rev-vdW-DF2 gives skutterudite-type NiP3 a mean atomic volume of 15.0 A^3/atom. When NiP3 (Im-3) is measured, the volume is 14.92 Å³/atom (diffraction).
rev-vdW-DF2 predicts that TaCl4 (C2/m) has a mean atomic volume of 24.7 A^3/atom. In experiments on TaCl4 (C2/m), the volume is 24.57 Å³/atom (diffraction).
rev-vdW-DF2 gives Co3C (#62) a mean atomic volume of 9.0 A^3/atom.
rev-vdW-DF2 gives Ir3Si4 (Pnma) a mean atomic volume of 14.7 A^3/atom.
rev-vdW-DF2 predicts that Ti7O13 (P-1) (remark: has imaginary modes; open d shells are described poorly without a U) has a mean atomic volume of 10.6 A^3/atom. When Ti7O13 (P-1) is measured, the volume is 10.52 Å³/atom (diffraction).
rev-vdW-DF2 gives Ti7Cl16 (Pnnm) (remark: open d shells are described poorly without a U) a mean atomic volume of 20.7 A^3/atom. Experimentally, it has a volume of 21.57 Å³/atom (diffraction).
rev-vdW-DF2 gives Nb4C3 (#221) (remark: has imaginary modes) a mean atomic volume of 12.5 A^3/atom.
rev-vdW-DF2 gives rhombohedral MoB2 a mean atomic volume of 9.1 A^3/atom. When MoB2 (P6/mmm) is measured, the volume is 8.27 Å³/atom (diffraction).
rev-vdW-DF2 gives MoOCl3 (#14) (remark: has imaginary modes; open d shells are described poorly without a U) a mean atomic volume of 23.3 A^3/atom.
rev-vdW-DF2 gives B2 ScAl (Pm-3m) a mean atomic volume of 19.0 A^3/atom.
rev-vdW-DF2 gives RhF5 (#14) (remark: open d shells are described poorly without a U) a mean atomic volume of 13.6 A^3/atom. Experiment gives it a volume of 13.83 Å³/atom (diffraction).
rev-vdW-DF2 predicts that Cu (Fm-3m) has a mean atomic volume of 11.7 A^3/atom. Measurements on it find a volume of 11.83 Å³/atom (diffraction).
rev-vdW-DF2 predicts that rhombohedral Ni3C has a mean atomic volume of 9.7 A^3/atom.
rev-vdW-DF2 gives CaCl2-type PtO2 a mean atomic volume of 10.9 A^3/atom.
rev-vdW-DF2 gives MnP-type WP a mean atomic volume of 14.6 A^3/atom. When it is measured, the volume is 14.39 Å³/atom (diffraction).
rev-vdW-DF2 gives Hf4Al3 (#191) a mean atomic volume of 19.0 A^3/atom.
rev-vdW-DF2 gives ZrP2 (Pnma) a mean atomic volume of 16.8 A^3/atom. In experiments on it, the volume is 16.69 Å³/atom (diffraction).
rev-vdW-DF2 predicts that Co3Si (P63/mmc) has a mean atomic volume of 10.3 A^3/atom.
rev-vdW-DF2 gives cubic SiP2 a mean atomic volume of 15.8 A^3/atom. In the lab, it shows a volume of 15.28 Å³/atom (diffraction).
rev-vdW-DF2 gives Ni a mean atomic volume of 10.7 A^3/atom. Experiment gives Ni (Fm-3m) a volume of 10.94 Å³/atom (293 K, diffraction).
rev-vdW-DF2 gives RuAl6 (Cmcm) (remark: has imaginary modes) a mean atomic volume of 15.8 A^3/atom.
rev-vdW-DF2 gives B13C2 (#166) a mean atomic volume of 7.4 A^3/atom.
rev-vdW-DF2 predicts that PtI4 (Pbca) has a mean atomic volume of 35.4 A^3/atom. In the lab, it shows a volume of 34.80 Å³/atom (diffraction).
rev-vdW-DF2 predicts that rutile PdO2 (remark: has imaginary modes; open d shells are described poorly without a U) has a mean atomic volume of 10.9 A^3/atom.
rev-vdW-DF2 gives RhH (Fm-3m) a mean atomic volume of 8.1 A^3/atom.
rev-vdW-DF2 gives Ni5Al3 (#65) a mean atomic volume of 11.6 A^3/atom.
rev-vdW-DF2 predicts that B6C (Cmcm) has a mean atomic volume of 7.7 A^3/atom. Experiment gives it a volume of 8.21 Å³/atom (diffraction).
rev-vdW-DF2 predicts that Pd15P2 (#148) has a mean atomic volume of 15.0 A^3/atom. When it is measured, the volume is 14.65 Å³/atom (diffraction).
rev-vdW-DF2 gives Mo8O23 (#13) a mean atomic volume of 14.3 A^3/atom. Experiment gives Mo8O23 (P2/c) a volume of 14.21 Å³/atom (diffraction).
rev-vdW-DF2 predicts that Rh3P2 (#115) (remark: has imaginary modes) has a mean atomic volume of 14.0 A^3/atom.
rev-vdW-DF2 gives Nb5Si3 (#140) a mean atomic volume of 16.1 A^3/atom. Experiment gives it a volume of 16.03 Å³/atom (diffraction).
rev-vdW-DF2 gives VCl4 (#14) (remark: open d shells are described poorly without a U) a mean atomic volume of 28.6 A^3/atom.